DFT results

Calculations on Ru<sub>2</sub>TaZr [P4/mmm] (ε_[100] = +1.2%, uniaxial) with r²SCAN yield a density of states within about 0.2 eV of the Fermi level of 0.811 states/eV per atom, a mean Fermi velocity of 3.439 10⁵ m/s, an energy relative to the unstrained cell of 2.257 meV/atom and a uniaxial stress, positive in tension of 3.057 GPa.
With r²SCAN, we obtain for Al<sub>3</sub>Ga<sub>5</sub>N<sub>8</sub> [R3m] a mean electron mass of 0.25 m_e.
With HSE06+D3, we obtain for C<sub>2</sub>H<sub>3</sub>P [Cmc2<sub>1</sub>] (remark: doubtful: two programs disagree under rVV10) a volume of 14.4 Å³/atom.
Calculations on Sn<sub>2</sub>InLa<sub>6</sub> [P-62m] with vdW-DF3-opt1 yield a density of states within about 0.2 eV of the Fermi level of 1.478 states/eV per atom.
Calculations on C<sub>8</sub>H<sub>10</sub>ClNO [P-1] with DD-r2SCANH yield a calculated smallest direct gap of 5.497 eV.
Calculations on uranium trioxide (UO<sub>3</sub>) [P2<sub>1</sub>2<sub>1</sub>2<sub>1</sub>] with r2SCAN+SOC yield a volume of 13.3 Å³/atom. In the lab, UO3 (Pm-3m) shows a volume of 17.82 Å³/atom (diffraction).
With HSE, we obtain for V6RhPd [Pm-3] (remark: without LO-TO splitting) a top optical phonon of 293 cm-1.
Calculations on ScGa2BN4 [R3m] (on the lattice of ScAl2BN4) with GGA-PBEsol yield a hole mass (harmonic mean over directions) of 0.704 m_e.
With SevenNet-0 (machine-learned potential), we obtain for In<sub>3</sub>MgCa<sub>3</sub>Sr [R-3m] (R-3m ordered phase, 50% dissimilar pairs) a shear modulus (Hill average) of 9.75 GPa, a Young's modulus (Hill average) of 26.44 GPa, a highest zone-centre vibration of the computed cell of 151.9 cm⁻¹, an energy relative to the R3m order with 50% unlike pairs of 5.925 meV/atom, a Poisson's ratio (Hill average) of 0.356 and a longitudinal speed of sound in a polycrystal of 3.331 km/s.
Calculations on Li<sub>3</sub>NaK<sub>8</sub>As<sub>4</sub> [Imm2] (in the unit cell of K<sub>8</sub>NaLi<sub>3</sub>P<sub>4</sub>) with r²SCAN yield a mean electron mass of 0.19 m_e.
With HSE, we obtain for Nb<sub>2</sub>Ag<sub>2</sub>SeS<sub>5</sub> [Cm] (at 3 GPa) a calculated band gap of 0.00 eV.
Calculations on Sn<sub>2</sub>CoLi<sub>4</sub>S<sub>7</sub> [C2] with optB86b-vdW (remark: doubtful: the result may owe much to the strain of another method's geometry) yield a hole mass (harmonic mean over directions) of 4.256 m_e.
Calculations on Sn<sub>4</sub>SeS<sub>3</sub>Te<sub>4</sub> [Cm] with HSE03 yield a calculated band gap of 0.00 eV.
With r2SCAN-L, we obtain for PbAg<sub>2</sub>BaSi [I4mm] a volume of 25.5 Å³/atom.
With PBEsol+DMFT, we obtain for TiSn2NbTe8 [P3m1] a largest lasting moment of a d shell in the paramagnet of 0.321 μB, a largest instantaneous moment of a d shell of 1.800 μB and a mass enhancement of the quasiparticles of 1.131.
Calculations on SrVSb2 [R-3m] (on the lattice of SrZrSb2) with r²SCAN yield a density of states within about 0.2 eV of the Fermi level of 0.618 states/eV per atom, a mean Fermi velocity of 3.437 10⁵ m/s, a spin polarisation near the Fermi level of 50.80 % and a largest spin moment on one atom of 1.950 μB.
Calculations on V2W2Mo3 [C2/m] (-0.75% biaxial strain in the (001) plane) with PET-OMAD-S (machine-learned potential) yield a volume of 14.7 Å³/atom.
Calculations on W5VN6 [P3m1] with r²SCAN yield a density of states within about 0.4 eV of the Fermi level of 0.674 states/eV per atom.
Calculations on C<sub>4</sub>H<sub>4</sub>Br<sub>2</sub> [P-1] (in the unit cell of C<sub>4</sub>H<sub>4</sub>I<sub>2</sub>) with MS-PBEl yield a mean electron mass of 2.03 m_e.
Calculations on Hf4NiGa [P4/mcc] with GGA-PBEsol yield a lowest optical phonon at the zone centre (negative if imaginary) of 71.05 cm⁻¹.
Calculations on HgCdBeSe<sub>3</sub> [P3m1] (ε<sub>biax</sub> = +0.5% in the (0001) plane) with GLLB-SC yield a hole mass (harmonic mean over directions) of 0.229 m_e.
With PET-OMat-S (machine-learned potential), we obtain for Pt<sub>7</sub>Nb<sub>6</sub> [R-3m] a volume of 17.0 Å³/atom.
Calculations on LuSbO4 [I41/a] with GGA-PBEsol yield an energy of formation of -2.37 eV/atom.
With r²SCAN, we obtain for GaCoFeRu [F-43m] a net moment of 1.19 μB/atom.